Calculated properties

Crystal & Symmetry & Method & Result & measured \\
\hline
monoclinic Li$_3$TlO$_3$ & P2$_1$/c, #14 & HSEsol & calculated E$_g$^dir 2.27 eV; calculated band gap in the presence of spin-orbit coupling 2.24 eV; density ρ 6.50 g/cm³; decomposition energy (negative if stable) 27 meV/atom & - \\
Na6CaSeS3 & P63mc & r2SCAN & calculated E$_g$^dir 2.99 eV & - \\
CsTaSe3 & Cmc21 & r²SCAN+rVV10 & calculated E$_g$^dir 0.15 eV & - \\
RbScCl2F2 & P4/mmm & HSE06 & calculated E$_g$^dir 6.17 eV & - \\
orthorhombic Cs$_5$V$_2$As$_4$ & I222, #23 & HSE06 & calculated E$_g$^dir 1.07 eV & - \\
orthorhombic Ga$_2$(BO$_3$)F$_3$ & P2$_1$2$_1$2, #18 & HSE06 & calculated E$_g$^dir 6.48 eV & - \\
trigonal CsTlAg$_2$Te$_2$ & P$\bar{3}$m1, #164 & HSE06 & calculated E$_g$^dir 1.24 eV & - \\
tetragonal Li$_2$CuPO$_4$ & I$\bar{4}$2m, #121 & r²SCANh & calculated E$_g$^dir 3.22 eV; density ρ 3.60 g/cm³; decomposition energy (negative if stable) 52 meV/atom & - \\
Na3Fe5O9 & C2/c & r²SCAN+U & calculated E$_g$^dir 2.63 eV & - \\
CsLaTiO4 & P21/m & HSE06 & calculated E$_g$^dir 5.53 eV; density ρ 4.13 g/cm³; decomposition energy (negative if stable) 60 meV/atom & - \\
BaHfSiO5 & C2/c & HSE06 & calculated E$_g$^dir 6.16 eV & - \\
tetragonal ThOSe & P4/nmm, #129 & PBE & calculated E$_g$^dir 0.79 eV & band gap = 1.65 eV (single crystal, single-crystal optical absorption) \\